Calculated properties

We ran GGA-PBE on a 2D slab of SnSiSSe₃ (remark: doubtful) and found that its CBM depth below vacuum is 5.60 eV. When the (110) indium antimonide-I surface (11.5 Å film) is calculated with GGA-PBEsol, the CBM depth below vacuum is 3.97 eV. As measured, it has an electron affinity of 4.59 eV (single crystal, (110) face, photoelectric threshold minus gap). When the (100) surface of beta-Ga2O3 (C2/m) (18.2 Å film) is calculated with GGA-PBE, the CBM depth below vacuum is 5.00 eV. Experimentally, it has an electron affinity of 4 eV (single crystal, (100) face, photoemission spectroscopy). When the (110) Ga₃AsSb₂ surface (Cmc2₁, No. 36) (12.4 Å film) is calculated with r2SCANh+D4, the CBM depth below vacuum is 3.66 eV. When a 2D slab of tetragonal tin monoxide (4 layers) is calculated with GGA-PBE, the CBM depth below vacuum is 3.93 eV. As measured, SnO (P4/nmm) has an electron affinity of 3.8 eV (printed film about 4 nm thick, UPS). When the (001) barium tellurite surface (P2₁/m, No. 11) (13.5 Å film) is calculated with r²SCAN, the CBM depth below vacuum is 2.30 eV. When the (11-20) CuPt-ordered Ga₂AsSb surface (R3m, No. 160) (4.2 Å film) is calculated with WC, the CBM depth below vacuum is 3.70 eV. When the (100) surface of MgScSe2I (I-4m2) (8.5 Å film) is calculated with GGA-PBEsol, the CBM depth below vacuum is 4.35 eV. When the (11-20) surface of InAlPSb (R3m) (4.2 Å film) is calculated with r²SCAN, the CBM depth below vacuum is 3.59 eV. When a 2D slab of hafnium trisulfide (P2₁/m, No. 11) (1 layer) is calculated with HSE06@PBE, the CBM depth below vacuum is 4.43 eV. When a 2D slab of GaAlIn₂Se₂Te₂ (Pm, No. 6) (1 layer) is calculated with PBE+D3(BJ) (remark: doubtful), the CBM depth below vacuum is 4.44 eV. We ran GGA-PBEsol on the (001) surface plane of zabuyelite (lithium carbonate) (11.5 Å film) and found that its CBM depth below vacuum is 1.14 eV.